Simulation summary

Within a model fitted to full electron-phonon transport (PBEsol, on bands fitted to HSE06's, with spin-orbit coupling), CdInAlTe₄ (I4̄) is found to have a peak thermoelectric power factor for electron doping of 7 μW/(cm K²).
Within r²SCAN+DMFT at 600 K with no U on the anions, Sr3RuO5 (P4/mbm) (double counting: following, bands: r2scan, kelvin: 600, wavelength: 633) is found to have an Eg from paramagnetic DMFT optics of 0.0 eV, a 633 nm optical reflectivity within DMFT of 13 %, an absorption coefficient at a wavelength of 633 nm from dynamical mean-field theory of 4.9 per μm, a DMFT optical spectral weight below 0.5 eV relative to band theory of 75 %, a solar absorptivity of the planar metal surface from dynamical mean-field theory of 75 % and a DMFT-calculated visible light transmission (VLT) through a 10 nm layer of 81 %.
Within r²SCAN+rVV10, LN-type zinc metatitanate is found to have a modulus of elasticity in shear of 82 GPa and a Young's modulus of 216 GPa.
Within Boltzmann equation in r²SCAN, with Ag's mass set to 63.5, CuAgP₄ (P2₁) (temperature: 300, mass of: Ag, mass: 63.5) is found to have a Tr(κph)/3 at T = 300 K from the phonon Boltzmann equation at the r2SCAN level, with one atomic species assigned a different mass of 0.92 W/(m·K), a r2SCAN Boltzmann-transport lattice thermal conductivity κl along the best-conducting direction at 300 K after mass substitution on one element of 1.23 W/(m·K), a minimum over directions of the lattice thermal conductivity κl at 300 K from r2SCAN Boltzmann transport with mass substitution on one element of 0.58 W/(m·K), a ratio of κph along the most conductive direction to that along the least conductive at 300 K with one element assigned a different mass (Boltzmann transport, r²SCAN meta-GGA) of 2.10, an orientationally averaged lattice thermal conductivity κl at 300 K with monoisotopic elements and mass substitution on one species (Peierls–Boltzmann equation, r2SCAN) of 0.92 W/(m·K) and a r²SCAN BTE mode-averaged phonon linewidth normalized by frequency at 300 K with mass substitution on one element of 4.20 %.
magnesium dititanate (C2/c) was studied in a learned potential, harmonic, on a structure that the potential relaxed and DFT didn't, where its wavenumber of the lowest-lying q = 0 optical phonon computed with an ML potential (negative for an unstable mode) equals 148 cm-1, its MLIP highest zone-center phonon frequency without the non-analytical correction equals 807 cm-1, its phonon ω_min over cell-doubling q (ML potential, < 0 if imaginary) equals 100 cm-1, its wavenumber of the largest imaginary mode from a machine-learned force field (written as negative, 0 if absent) equals 0 cm-1, its MLIP maximum phonon frequency equals 964 cm-1 and its first moment of the normalised phonon DOS from a machine-learned potential equals 408 cm-1. When MgTi2O5 (alloy, Cmcm) is measured, the highest zone-centre phonon is 782.5 cm⁻¹ (Raman).
MnTi₂GeO₆ (R3) was studied in r²SCAN+U, where its thermal-conductivity-weighted median phonon mean free path Λ50 at 300 K (Boltzmann transport, r2SCAN with Hubbard U) equals 6.4 nm and its r2SCAN+U BTE 4ph share of heat-carrying phonon scattering at T = 300 K equals 12.0 %.
Within DFT (r2SCAN), AlSiCN (Pmn2₁) is found to have a r2SCAN-BTE κl ∥ a at 300 K of 298.48 W/(m·K), a κph(300 K) parallel to b from the Peierls–Boltzmann equation at the r²SCAN level of 202.36 W/(m·K), a lattice thermal conductivity κL in the c direction at 300 K from the phonon BTE with the r2SCAN functional of 250.00 W/(m·K), a cutoff MFP giving half of the total lattice thermal conductivity at 300 K by the BTE with the r2SCAN meta-GGA of 621.3 nm, an average lattice thermal conductivity κL at 300 K without isotope scattering (Boltzmann transport equation, r2SCAN) of 257.11 W/(m·K) and a 4ph scattering rate Γ_4ph normalised by the total rate for heat-carrying modes at 300 K (BTE with r2SCAN force constants) of 1.6 %.
Within DFT (PBEsol), HfTaN (P3m1) is found to have a modulus of elasticity in shear of 130 GPa and a Young's modulus of 332 GPa.
LaBi₃Te₆ (C2/m) (temperature: 900, bands: hse06, carriers: electrons, doping: 19) was studied in r²SCAN's bands fitted to HSE06's (with spin-orbit coupling), where its Eg used (HSE06+SOC) equals 0.58 eV.
Within DFT (r2SCAN), KMoF₄ (P2₁/c) is found to have an E_form of -2.80 eV/atom.
Ba₅Hf₂W₂O₁₅ (P3̄m1) was studied in DFT (r2SCAN), where its modulus of elasticity in shear equals 70 GPa and its Young's modulus equals 178 GPa.
ZrSn₃O₈ (P2) was studied in DFT (r2SCAN), where its E_form equals -2.30 eV/atom.